Task: estimate the r²SCAN result for the (100) face of BeCN2 (space group I-4m2, #119) (8.9 Å slab).
Answer: VBM depth below vacuum 6.30 eV

Q: What does LDA give for Mn2Zn5Ga (space group Pbam)?
A: The D(E) averaged from about 0.4 eV below to about 0.4 eV above EF is 0.507 states/eV per atom, the spin polarisation in the vicinity of the Fermi level is -8.39 % and the maximum site-projected spin moment is 2.560 Bohr magnetons.

Q: What does LAK give for TiSn2S6 (space group P-31m)?
A: The computed bandgap energy is 0.61 eV.

Q: What does PET-OMat-S (machine-learned potential) give for the (110) surface of Ir4Zn5 (space group I4/mmm) (16.9 Å film)?
A: The surface energy is 2.01 J/m^2.

Q: What does r²SCAN give for the (100) face of Rh3Zr3Hf2 (space group Immm, #71) (5.1 Å slab)?
A: The computed bandgap energy is 0.00 eV.

Q: What does r²SCAN give for W2TaTi2N5 (space group P3m1, #156)?
A: The unit cell dimension a is 2.893 Å and the lattice constant c is 13.97 Å.

Q: What does vdW-DF give for the Zr_Sc defect in Zn4ScCa (space group F-43m, #216) (1-in-4 replacement) (remark: doubtful: it includes the strain energy of another functional's geometry)?
A: The energy of substitution is 0.59 eV.

Task: estimate the GGA-PBEsol result for the (001) face of Ni7Pt5 (space group C2/m, #12) (5.5 Å slab).
Answer: surface energy 2.55 J/m^2

Q: What does GGA-PBEsol give for the (10-10) face of Al6PdLa2 (space group P-3m1, #164) (5.2 Å slab)?
A: The E_vac − EF is 2.80 eV.

Q: What does HSE give for the neutral v_Nb defect (next to 4 Nb and 12 V) in V8Nb3Zr (space group P3m1, #156) (periodic cell with 36 atoms)?
A: The D(E) averaged from about 0.4 eV below to about 0.4 eV above EF is 0.891 states/eV per atom.

Q: What does HISS give for the (11-20) surface of CaHfO3 (space group R-3) (11.0 Å film) (remark: doubtful: it includes the strain energy of another functional's geometry)?
A: The surface energy is 1.42 J/m^2.

Task: estimate the r²SCAN result for the neutral V_Pt defect (site 1 of 5) in AuPt12Sb3 (space group P4/mmm, #123) (periodic cell with 32 atoms).
Answer: D(E) averaged from about 0.4 eV below to about 0.4 eV above EF 0.440 states/eV per atom

Task: estimate the optPBE-vdW result for Ti4Ta4W3 (space group C2/m).
Answer: D(E) averaged from about 0.4 eV below to about 0.4 eV above EF 1.156 states/eV per atom

Q: What does r²SCAN give for MgHgZn2Se4 (space group Cm)?
A: The V/N is 25.2 Å³/atom.

Q: What does HSE give for PtLuLiGe (space group F-43m, #216)?
A: The computed bandgap energy is 0.81 eV.

Task: estimate the GGA-PBEsol result for Fe2Na2OSe2 (space group I4/mmm, #139).
Answer: unit cell dimension a 4.004 Å and lattice constant c 14.69 Å
In the lab, it shows a = 4.107, c = 14.641 Å (300 K, powder X-ray diffraction).

Task: estimate the r²SCAN result for the Se_S defect in Ag2AuS2 (space group I4/mmm, #139) (1-in-10 replacement).
Answer: D(E) averaged from about 0.4 eV below to about 0.4 eV above EF 0.216 states/eV per atom

Task: estimate the BLYP result for the neutral V_Ta defect in W3Ta2C5 (space group Amm2, #38) (30-atom cell, chemical potentials of the pure elements) (remark: doubtful: it includes the strain energy of another functional's geometry).
Answer: E_form 4.18 eV

Q: What does GGA-PBEsol give for ScRb2SbTe4 (space group P2/m, #10)?
A: The V/N is 34.7 Å³/atom.

Task: estimate the HSE result for the (10-10) face of Ag3Au2Y3 (space group P-62m, #189) (6.4 Å slab) (remark: doubtful: it includes the strain energy of another functional's geometry).
Answer: surface energy 1.34 J/m^2

Q: What does GGA-PBEsol give for TiWNb2O8 (space group Cmmm, #65)?
A: The bulk elastic modulus is 257 GPa.

Q: What does HSEsol give for a (001) surface slab of ZnNaCsS2 (about 8 Å thick, orientation given in the ordered crystal's axes, with tellurium in place of the outermost sulfur)?
A: The electron affinity is 2.65 eV.

Task: estimate the MS-B86bl result for the (10-10) face of PtB (space group P-3m1, #164) (13.3 Å slab) (remark: doubtful: it includes the strain energy of another functional's geometry).
Answer: surface energy 1.61 J/m^2

Task: estimate the HISS result for a neutral Nb-on-Ge antisite in Nb3Ge2 (space group P4/mbm) (30-atom cell).
Answer: D(E) averaged from about 0.4 eV below to about 0.4 eV above EF 0.391 states/eV per atom

Task: estimate the GGA-PBEsol result for the Fe_Cu defect in SnCuAg2Se4 (space group I-4, #82) (1-in-4 replacement).
Answer: energy of substitution 0.04 eV

Task: estimate the HSE result for MnCa2O4 (space group Cmce, #64) (remark: not the ground state).
Answer: computed largest Eg near the Fermi energy 1.904 eV, computed energy separation between the highest filled and lowest empty states 1.904 eV and maximum site-projected spin moment 2.865 Bohr magnetons
In experiments on MnCa2O4 (K2NiF4 type), the ordered moment is 2 μB (for Mn, neutron diffraction).

Q: What does TM give for Cd2CuP2O8 (space group P-1)?
A: The magnetization M is 0.08 μB/atom.

Task: estimate the r²SCAN result for the Zn_In defect (site 8 of 8) in GaIn4Mg2 (space group P1, #1) (1-in-16 replacement).
Answer: energy of substitution 0.27 eV

Q: What does r²SCAN+D3(BJ)-ATM give for InAuSc (space group P6_3/mmc, #194)?
A: The computed bandgap energy is 0.00 eV.

Task: estimate the HSE result for a neutral Co vacancy in CaCo4P2 (space group P42/mnm) (28-atom cell) (remark: doubtful: the cells may be in different spin or electronic states, so their differences needn't come from the stated change).
Answer: D(E) averaged from about 0.4 eV below to about 0.4 eV above EF 0.256 states/eV per atom and total magnetization of the cell 23.57 Bohr magnetons

Task: estimate the r²SCAN result for the Cl_Se defect in Cu3MoSe4 (space group P-43m, #215) (1-in-16 replacement).
Answer: unit cell dimension a 5.604 Å, average distance from the dopant site to its 4 nearest neighbors 2.570 Å and lattice volume change on a per-atom basis -0.111 %

Q: What does r²SCAN give for GaZn2Au2Sc (space group P-3m1, #164)?
A: The D(E) averaged from about 0.2 eV below to about 0.2 eV above EF is 0.346 states/eV per atom.